When MoTaAs2 (P-3m1) is calculated with MACE-MPA-0 (machine-learned potential), the bulk modulus K is 181 GPa.

When a (001)-oriented slab of AgIrMoW (around 10 Å in thickness, indices relative to the ordered structure's axes) is calculated with HSE06, the density of electronic states g(E) within roughly 0.2 eV on either side of the Fermi level is 0.734 states/eV per atom.

We ran r2SCAN+rVV10 on a Si(Mo) center in MoO3-II (P21/m) (1 of 8 replaced) and found that its calculated largest energy gap near the Fermi level is 0.897 eV and its calculated HOMO-LUMO gap is 0.897 eV. In experiments on undoped MoO3 (Pnma), the band gap is 2.9 eV (direct).

When Sc4Pd2Al (R-3m) is calculated with HSE06, the calculated bandgap is 0.00 eV.

When a (100) slab of PbKF2Br (Cmcm) (film 5.9 angstroms in thickness) is calculated with PBEsol, the conduction band minimum below the vacuum level is 2.59 eV.

We ran r²SCAN on orthorhombic FeS2 and found that its calculated minimum direct band gap is 1.672 eV.

When epsilon-InSe (P-6m2) is calculated with DD-RSH-CAM, the calculated largest energy gap near the Fermi level is 1.415 eV and the calculated HOMO-LUMO gap is 1.415 eV. Experimentally, it has a band gap of 1.31 eV (4 K, near-band-edge photoluminescence peak).

We ran r2SCAN+D3(BJ) on P substituting for O (next to 3 Hf and 3 Zr) in Hf3Zr9O4 (R32) (1 in 8) and found that its density of electronic states g(E) within roughly 0.4 eV on either side of the Fermi level is 0.544 states/eV per atom.

We ran r2SCAN+rVV10 on a Sn(Co) center in L12 Co3Ta (1 of 24 replaced) and found that its substitution energy E_sub is 0.93 eV.

When a neutral Y(Ag) center in SnAg3Y3Se8 (R-3m) (30-site supercell, all Δμ = 0 relative to the elemental phases) is calculated with r2SCAN+SOC (remark: doubtful: it includes the strain energy of another functional's geometry), the formation energy is -4.63 eV.

We ran HSE06 on HfSnGe2O8 (Cmmm) and found that its V/N is 10.8 Å³/atom.

We ran HSE06 on a (010) film of AgCo2NiF8 (about 10 Å thick (on the ordered crystal's own axes), with Br for the outermost F) and found that its vacuum work function is 6.99 eV.

When a (11-20) slab of ScY2N3 (P-3m1) (film 5.0 angstroms in thickness) is calculated with r²SCAN, the conduction band minimum below the vacuum level is 2.69 eV.

We ran PBEsol on Al4InAs3Sb2 (Cm) and found that its min. optical phonon freq. at Γ (imag. as negative) is 49.74 cm^-1.

We ran r²SCAN on a (010) slab of Zn3AgRh2 (Cmmm) (film 12.7 angstroms in thickness) and found that its surface energy is 1.77 J/m^2.

When a neutral V(B) center in AlGa2BAs4 (R3m) (72-site supercell, all Δμ = 0 relative to the elemental phases) is calculated with r²SCAN (remark: doubtful), the formation energy is 0.53 eV.

When Zn2AgY3Mg3 (P-62m) is calculated with r²SCAN, the a is 7.541 Å, the c is 4.184 Å, the D_calc is 4.660 g cm⁻³, the nearest-neighbor distance averaged over all atoms is 2.916 Å and the smallest interatomic separation is 2.799 Å.

When Te substituting for P in Ga4PAsSb2 (I-4) (1 in 4) is calculated with r²SCAN, the a is 5.925 Å, the c is 11.75 Å, the mean dopant-site bond length (CN = 4) is 2.709 Å and the relative change in mean atomic volume is 3.687 %.

We ran PBEsol on Ta3W2Mo (P4/mmm) and found that its bulk modulus K is 259 GPa.

When Ga3Al4N7 (R3m) is calculated with PBEsol, the calculated largest energy gap near the Fermi level is 2.751 eV and the calculated HOMO-LUMO gap is 2.751 eV.

When a neutral Cu(i) center in AgKCsSb (Ama2) (32-site supercell, all Δμ = 0 relative to the elemental phases) is calculated with MACE-MPA-0+D3(BJ) (machine-learned potential), the formation energy is 1.27 eV.

We ran revTPSS on Ca3MgLa2Pt4 (C222) (remark: doubtful: it includes the strain energy of another functional's geometry) and found that its enthalpy of formation is -0.62 eV per atom.

When CdZn3O8 (R-3) is calculated with HSE06 (remark: doubtful), the conduction-band effective mass is 1.56 m_e.

We ran mBEEF on a (110) film of ScIrGa2 (about 8 Å thick (on the ordered crystal's own axes), with Mg for the outermost Sc) and found that its vacuum work function is 3.97 eV.